Task: estimate the PET-OMat-S (machine-learned potential) result for hexagonal Al₆FeGa₂ (P6̄2m) (remark: without LO-TO splitting).
Answer: highest phonon wavenumber at q = 0 (without LO–TO splitting) 312 1/cm

Q: What does HSE06 give for tetragonal HfO₄Si (I4̄m2) (remark: doubtful: two programs disagree under PBEsol)?
A: The ΔE_f is -3.24 eV per atom.
In experiments on HfO4Si (I41/amd), the formation enthalpy is -2050 kJ/mol (powder, 298 K, drop solution calorimetry).

Task: estimate the mBEEF result for orthorhombic RuV₃ (Cmcm).
Answer: electronic density of states near the Fermi level (within about 0.2 eV) 0.531 states/eV per atom

Task: estimate the r²SCAN+D3(BJ)-ATM result for NaBeAs (P4/nmm).
Answer: maximum zone-centre vibrational frequency of the computational cell 548.3 1/cm

Task: estimate the r2SCAN result for tetragonal AgF₈ScSr₂ (I4/mmm).
Answer: volume 14.4 Å3/atom

Q: What does LDA give for monoclinic Cs₃LaLu₂S₆ (Cm) (remark: doubtful)?
A: The hole effective mass (harmonic mean over directions) is 0.691 m_0.

Task: estimate the r2SCAN result for hexagonal B₈InTa₃ (P6/mmm).
Answer: volume 10.6 Å3/atom

Task: estimate the PET-OMat-S (machine-learned potential) result for orthorhombic AuGaZr₂ (Pmmm).
Answer: Voigt–Reuss–Hill shear modulus 39.36 GPa, polycrystalline Young's modulus (Hill) 105.8 GPa, ν (Hill average) 0.344, isotropic aggregate V_P 4.135 km s⁻¹, v_t (polycrystal) 2.018 km s⁻¹ and Debye temperature from elastic constants 251.6 K

Task: estimate the r2SCAN result for ScZrAl4 (F-43m).
Answer: λ_e-ph 0.112 and electron mean free path at 300 K 15.75 nm

Task: estimate the PET-OMAD-S (machine-learned potential) result for tetragonal TaTe₄ (P4/mcc).
Answer: Voigt–Reuss–Hill shear modulus 21.73 GPa, polycrystalline Young's modulus (Hill) 53.73 GPa, c11 80.49 GPa, c12 11.07 GPa, c13 9.67 GPa and c33 83.97 GPa

Q: What does HSE06 give for orthorhombic C₂Ge₃Si₄Zr (Imm2)?
A: The calculated bandgap is 0.00 eV.

Q: What does LDA give for Li3BiSe3S (Cm)?
A: The volume is 23.2 Å3/atom.